DFT results

* RhCo8 (I4/mmm), (100) surface, 14.9 Å film: DFT-HSE06 (remark: doubtful: it includes the strain energy of another functional's geometry) surface formation energy 2.1 J/m2
* tetragonal InBN2 (I-42d, #122), (110) face, 9.5 Å film: DFT-HSE06 mean nearest-neighbour distance 1.695 Å, slab thickness between the outermost nuclei 8.507 Å, shortest interatomic distance 1.456 Å
* B1 plutonium monoantimonide: DFT-PBEsol DOS near E_F (about ±0.4 eV) 3.581 states/eV per atom, spin polarization around the Fermi energy 94.39 %, maximum site-projected spin moment 4.844 μ_B; vs observed: ordered moment = 0.75 μB (for Pu, at a low temperature, by neutron diffraction, on a single crystal)
* tetragonal Hf2CN (P4/nmm, #129), (100) face, 9.7 Å film: DFT-PBEsol work function φ 3.3 eV
* Sb6S4Te5 (C2/m): rev-vdW-DF2 (remark: doubtful: it includes the strain energy of another functional's geometry) E_form -0.2 eV/atom
* L12 Pt3Sn, (111) face, 4.6 Å film: DFT-HSE06 computed bandgap 0.0 eV
* tetragonal Ti3Mo2Al (P4/mmm, #123), neutral Ti antisite on the Mo site (Ti(Mo)), 24-atom cell: DFT-HSE06 DOS near E_F (about ±0.4 eV) 0.679 states/eV per atom
* monoclinic BaPdIn (C2/m, #12): r2SCAN+rVV10 atomic volume 29 Å³ per atom
* monoclinic Sb2TeSe2 (C2/m, #12): r2SCANh computed bandgap 0.4 eV
* Mg3CdZn2Te6 (Cm): PET-MAD-S 1.6 (machine-learned potential) E_form -0.8 eV/atom
* monoclinic Cs4RhO4 (C2/m, #12), (010) face, 13.2 Å film: DFT-HSE06 EA 2.1 eV
* trigonal HgSbAs (P3m1, #156): DFT-r2SCAN atomic volume 27 Å³ per atom
* orthorhombic Ga3Al3PSb5 (Pmm2, #25), neutral vacancy on the Al sublattice (V(Al)) (site 3 of 3), 24-atom cell, from the pure elements: DFT-PBEsol (remark: doubtful) defect formation enthalpy ΔH_f 2.1 eV
* tetragonal MnCu3In4 (I4/mmm, #139): SevenNet-0 (machine-learned potential) modulus of rigidity (Hill average) 9.03 GPa, VRH Young's modulus 26.07 GPa, highest phonon frequency at q = 0 for the cell used in the calculation 192.0 cm^-1, Voigt-Reuss-Hill Poisson ratio ν_VRH 0.443
* monoclinic Ba2NiB2O6 (C2/m, #12), (010) face, 7.9 Å film: DFT-PBEsol maximum site-projected spin moment 1.563 μ_B
* tetragonal ordered Na0.5Li2.5TeF (I4/mmm, #139): WC modulus of rigidity (Hill average) 30.94 GPa, VRH Young's modulus 74.47 GPa, highest phonon frequency at q = 0 for the cell used in the calculation 453.3 cm^-1, excess enthalpy over a mechanical mixture of Pm-3m Na3TeF and Pm-3m Li3TeF 23.97 meV atom⁻¹, Voigt-Reuss-Hill Poisson ratio ν_VRH 0.203, longitudinal sound velocity v_l (polycrystalline) 4.742 km/s
* tetragonal ordered Ba0.75Sr0.25Mg (P4/mmm, #123), neutral vacancy on the Mg sublattice (V(Mg)) (14-fold site), 32-atom cell: DFT-r2SCAN DOS near E_F (about ±0.4 eV) 0.961 states/eV per atom
* L12 Pt3Ag, Lu-on-Ag substitution (Lu(Ag)), 1 in 8: DFT-r2SCAN DOS near E_F (about ±0.4 eV) 0.792 states/eV per atom
* monoclinic Ti2IrSi2 (C2/m, #12): DFT-r2SCAN DOS near E_F (about ±0.2 eV) 0.625 states/eV per atom
* orthorhombic PdPtF8 (Imm2, #44): HSEsol (remark: doubtful) harmonic mean of the directional hole effective masses 3.984 m_0
* cubic CoPd7 (Fm-3m, #225): DFT-r2SCAN lattice parameter along the a axis 7.766 Å
* InGa3N4 (Pmm2), C substituting for N (next to 2 Ga and 2 In), 1 in 16: DFT (LDA) (remark: doubtful: it includes the strain energy of another functional's geometry) substitution energy 3.9 eV
* tetragonal La2RhAu3Zn4 (P-4m2, #115), neutral vacancy on the Zn sublattice (V(Zn)) (site 1 of 3), 30-atom cell: DFT-HSE06 DOS near E_F (about ±0.4 eV) 0.479 states/eV per atom
* monoclinic MgLa2Y (C2/m, #12), Cd-on-Mg substitution (Cd(Mg)), 1 in 8: DFT-r2SCAN DOS near E_F (about ±0.4 eV) 1.178 states/eV per atom
* chalcopyrite silver aluminium selenide (I-42d, #122), O-on-Se substitution (O(Se)), 1 in 16: WC (remark: doubtful: it includes the strain energy of another functional's geometry) substitution energy -2.2 eV
* CaBi2O6 (P42/mnm), neutral Bi vacancy, 36-atom cell: DFT-r2SCAN total magnetization of the cell 5 μ_B, maximum site-projected spin moment 0.878 μ_B
* trigonal Y2CI2 (P-3m1, #164): optB86b-vdW harmonic mean of the directional hole effective masses 0.460 m_0
* Ni3Sn4 (R-3m), (0001) surface, 8.7 Å film: DFT (LDA) DOS near E_F (about ±0.2 eV) 0.617 states/eV per atom
* orthorhombic Ca3Al2Si2 (Immm, #71), (010) face, 6.7 Å film: CHGNet 0.3.0 (machine-learned potential) surface formation energy 0.6 J/m2
* monoclinic KNaZn3O4 (Cm, #8), neutral vacancy on the O sublattice (V(O)) (next to 2 Na and 2 Zn), 27-atom cell, from the pure elements: DFT-HSE06 (remark: doubtful: it includes the strain energy of another functional's geometry) defect formation enthalpy ΔH_f 4.2 eV
* tetragonal Rb2SnBrCl5 (I4mm, #107): PET-OMat-S+D3(BJ) (machine-learned potential) atomic volume 30 Å³ per atom
* VS2H (R3m): MACE-MPA-0+D3(BJ) (machine-learned potential) atomic volume 14 Å³ per atom